Calculated properties

formula; symmetry; case; theory; mean atomic volume [Å3/atom]; measured
Al₄Cu₃Ru; P4/mmm; -; MACE-MPA-0 (machine-learned potential); 13.3; -
TaNb₃AsBi₃; Pmm2; -; MACE-MPA-0 (machine-learned potential); 21.7; -
Ni₄TeS₃; Pm; uniaxial strain ε = +1.5% along [100]; r2SCAN+rVV10; 17.2; -
Sn₂Rh₂Sr; I4/mmm; -; TM; 22.1; -
BeCd₄Se₂Te₃; Imm2; -; BEEF-vdW; 31.5; -
GaNi₂La; P6₃/mmc; -; PET-OMat-S (machine-learned potential); 18.3; -
Ti3Ta2NbMn3Ru3; Cmm2; -; r²SCAN; 14.3; -
3C-SiC; F-43m; -; LDA; 10.2; volume 10.35 Å³/atom (diffraction)
BaAs₂Bi; C2/m; -; PET-OMat-S (machine-learned potential); 32.7; -
IrB; Cmcm; -; HSE; 11.2; -
Ga₃InPSb₂As; Pmm2; -; r²SCAN; 26.4; -
MgHg₆S₂Se₅; R3m; -; r²SCAN; 28.0; -
In3AlN3P; P3m1; -; SCAN+rVV10; 16.4; -
VInO₄; Pnc2; -; mBEEF; 11.6; VInO4 (Cmcm): volume 13.53 Å³/atom (diffraction)
K4H2ClBr; P2/m; at 8 GPa; r2SCAN+D3(BJ); 20.7; -
Cd₃ZnSTe₃; R3m; -; TM; 30.3; -